monoclinic Ge₉Si₂C₅ (Pm, No. 6) was studied in PBEsol, where its cell parameter a equals 7.358 Å, its unit cell dimension b equals 3.044 Å, its c equals 11.86 Å, its volumetric mass density equals 4.844 g cm⁻³, its mean nearest-neighbour distance equals 1.975 Å and its ∠(a, c) of the conventional cell equals 96.72 deg.
Within PBE, rhombohedral Li₂NbBiO₆ (R-3, No. 148) (+0.75% biaxial strain in the (0001) plane) is found to have a static k value of 49.
Within r2SCAN, Nb3Mo3Co7 (R3m) is found to have a D(E) averaged from about 0.4 eV below to about 0.4 eV above EF of 1.130 states/eV per atom.
trigonal Hf₃Sn₂Se₆Te₄ (P3m1, No. 156) was studied in vdW-DF (remark: doubtful: it includes the strain energy of another functional's geometry), where its formation energy per atom equals -0.7 eV per atom.
trigonal NbMoN₂ (P-3m1, No. 164) (+1% biaxial strain in the (0001) plane) was studied in r2SCAN+rVV10, where its D(E) averaged from about 0.2 eV below to about 0.2 eV above EF equals 0.399 states/eV per atom and its average band velocity magnitude at EF equals 5.886 10⁵ m/s.
Within PBE, PtPd2NiSi4 (Pm) (-1.6% biaxial strain in the (001) plane) is found to have a volume of 14 Å³ per atom.
cubic WO₃ was studied in PBEsol (remark: doubtful), where its softest optical mode frequency at q = 0 (negative if unstable) equals -293.2 1/cm.
As measured, Rh (Fm-3m) at ambient pressure has a volume of 13.75 Å³/atom (diffraction). Rh (at 2.5 GPa) was studied in PBEsol, where its volume equals 13 Å³ per atom.
Mo2Cr3Ge3C (P63/mcm) was studied in PBE, where its cell parameter a equals 7.278 Å and its c equals 5.260 Å.
Within rev-vdW-DF2, tetragonal AuInSi (I4mm, No. 107) (remark: doubtful) is found to have a c of 11.79 Å.
Within r2SCAN, a freestanding sheet of GeBi₂Se₄ (remark: doubtful) is found to have an ionization potential (IP) of 5.9 eV.
Within PBE, hexagonal GaP is found to have an energy difference ΔE with respect to the zincblende phase of 9.43 meV atom⁻¹.
monoclinic Sn₂S₃Te (C2, No. 5) (at 1 GPa) was studied in PET-OMAD-S (machine-learned potential), where its volume equals 28 Å³ per atom.
monoclinic TaNbO₅ (Pm, No. 6) (-0.75% biaxial strain in the (001) plane) was studied in PBEsol (remark: doubtful), where its hole conductivity effective mass (directional harmonic mean) equals 2.104 mₑ.
trigonal Zn₂SSe (P3m1, No. 156) (+1.5% uniaxial strain along [11-20]) was studied in PBE, where its average transverse strain equals -0.426 %.
Within PET-OMat-S (machine-learned potential), orthorhombic SnGe₃SSe₃ (Pmm2, No. 25) is found to have a formation energy per atom of -0.3 eV per atom.